First-principles data

| formula | space group | case | expt. | theory | result |
|---|---|---|---|---|---|
| KRh2P2 | I4/mmm | - | - | LDA | ΔHf -0.8 eV per atom |
| Na2LiPO4 | I-4 | - | - | r²SCAN+rVV10 | ΔHf -2.5 eV per atom |
| Li2Ti3Ag4Cd | P4/mmm | - | - | isotropic Eliashberg theory in r²SCAN | Tc obtained from the isotropic Eliashberg equations with the r²SCAN functional 0.8 K |
| LiRh2B2 | I4_1/amd | - | - | r2SCAN | cell volume per atom 11 Å³ per atom |
| Cu4TeS3 | R-3m | - | - | r²SCAN+rVV10, from the Fermi surface | mean plasma frequency 3.86 eV |
| C15 LuRh2 | - | - | - | r2SCAN | ΔHf -0.8 eV per atom |
| NaZrMnH6 | F-43m | - | - | DD-r²SCANH with spin-orbit coupling | theoretical energy band gap 2.6 eV |
| Ti2TaIn | P4/mmm | - | - | isotropic Eliashberg theory in PBEsol | Tc (isotropic Migdal–Eliashberg) 1.6 K |
| PdAsSe | P2_13 | - | - | r²SCAN+rVV10 | average C_abs/V of a small sphere in water (λ = 700–1350 nm) 7.2 μm² per μm³; average C_abs/V of a small sphere in water (λ = 400–700 nm) 12.6 μm² per μm³ |
| Na2Ge3P3 | C2/m | - | - | r2SCAN | net magnetic moment μ 0.0 μB/atom |
| YIrC | P4_2/mmc | - | - | r²SCAN+rVV10 | crystallographic density Dx 9.95 g/cm³; cohesive energy per atom 7.16 eV per atom; density of states at the Fermi energy 0.399 per eV per atom |
| LaCd2Si2 | I4/mmm | - | - | r2SCAN | crystallographic density Dx 6.37 g/cm³; density of states at the Fermi energy 0.43 per eV per atom |
| Sn5SiO4(PO4)2 | Iba2 | - | - | r²SCAN+rVV10 | cell volume per atom 16 Å³ per atom |
| ThIrSb | F-43m | - | - | r2SCAN | crystallographic density Dx 11.86 g/cm³; energy above the convex hull of competing phases -49 meV atom⁻¹; cohesive energy per atom 6.26 eV per atom |
| Na2PdH3 | Immm | - | - | r2SCAN | logarithmic moment ω_log of the Eliashberg spectral function at the r2SCAN level 53.3 meV; defect-free London length λL with the r2SCAN functional 55 nm; r2SCAN superconducting coherence length in the clean limit 321 nm; superconducting gap variation over the Fermi surface (r2SCAN) 57 %; λep⟨(ħω)²⟩ with the r²SCAN functional 3187 meV² |
| BaIrIn2 | Cmcm | - | - | r2SCAN | ΔHf -0.5 eV per atom |
| La3TiBi2Sb3 | P6_3/mcm | - | - | a learned potential, Reuss's bound at 300 K, on a structure that the potential relaxed and DFT didn't | Reuss-averaged bulk modulus BR at 300 K (ML potential) 61.5 GPa |
| Cs2PbSe2 | Pm | - | - | r²SCAN with spin-orbit coupling | uniaxial spin fraction at the CB edge (r2SCAN) 91 %; valley splitting at the valence band maximum (r2SCAN) 0.000 meV |
| BaIr2Si2 | I4/mmm | - | - | PBEsol | cell volume per atom 20 Å³ per atom |
| YRh2Pb | Fm-3m | - | - | r2SCAN | crystallographic density Dx 11.10 g/cm³; energy above the convex hull of competing phases 16 meV atom⁻¹; cohesive energy per atom 5.06 eV per atom; density of states at the Fermi energy 0.46 per eV per atom |
| HgWO4 (mercury tungstate) | C2/c | - | - | HSE06 | theoretical energy band gap 3.7 eV |
| ZrBrCl | Pm | - | - | r²SCAN+rVV10 | lowest principal lattice thermal conductivity at 300 K from the phonon Boltzmann equation with r2SCAN force constants 1.16 W m⁻¹ K⁻¹; wave-like tunneling fraction of the lattice thermal conductivity at 300 K from the Boltzmann transport equation with r2SCAN 0.0 %; average frequency-normalised phonon broadening at 300 K from r2SCAN including dispersion interactions 0.5 %; lattice thermal conductivity anisotropy κ_max/κ_min at 300 K (dispersion-corrected r2SCAN) 19.6; Λ at κ_cum/κL = 0.5 (r2SCAN phonon BTE, 300 K) 62.8 nm; lattice contribution to the thermal conductivity at 300 K (directional average, single isotope per element, r2SCAN + BTE) 14.17 W m⁻¹ K⁻¹ |
| Lu2Te7 | C2/m | - | - | r²SCAN+rVV10 | cell volume per atom 33 Å³ per atom |
| Na2Si2O5 (sodium disilicate) | R32 | - | - | r2SCAN | net magnetic moment μ 0.0 μB/atom |
| YRuSn2 | Cmcm | wavelength: 633, thickness: 10 | - | PBEsol | average C_abs/V of a small sphere in water (λ = 700–1350 nm) 5.2 μm² per μm³; average interband ε2 from 800 to 2500 nm 25.8 |
| BaPbTi2O6 | I4mm | - | - | r2SCAN | ΔHf -3.0 eV per atom |
| YNiZn | P-62m | - | - | r2SCAN | average C_abs/V of a small sphere in water (λ = 700–1350 nm) 5.5 μm² per μm³; average C_abs/V of a small sphere in water (λ = 400–700 nm) 17.1 μm² per μm³ |
| NaAlS2 | I4/mcm | - | - | r2SCAN | theoretical energy band gap 4.0 eV |
| Sr3Al2O5Te | P2_13 | - | - | HSE06 | theoretical minimum direct band gap 3.37 eV |
| LiInSb | F-43m | - | - | LDA | ΔHf -0.1 eV per atom |
| AcPbBi2 | P4/mmm | - | - | r²SCAN+rVV10 | crystallographic density Dx 10.92 g/cm³; energy above the convex hull of competing phases 31 meV atom⁻¹; cohesive energy per atom 3.62 eV per atom; density of states at the Fermi energy 0.60 per eV per atom |
| Ga2S3 (gallium(III) sulfide) | Cm | NSP calculation | Ga2S3 (Cc): volume = 21.34 Å³/atom (294 K, diffraction) | r²SCAN+rVV10 | cell volume per atom 19 Å³ per atom |